* Al3 As2 Sb1 (space group I-4m2), +1.5% [001] uniaxial strain: DFT (PBE) mean atomic volume 26 Å³/atom
* TiO2(B) (space group C2/m): AM05 calculated minimum direct energy gap 2.948 eV; vs lab value: TiO2 (anatase, I41/amd): smallest direct gap 3.98 eV (experiment quoted from earlier work)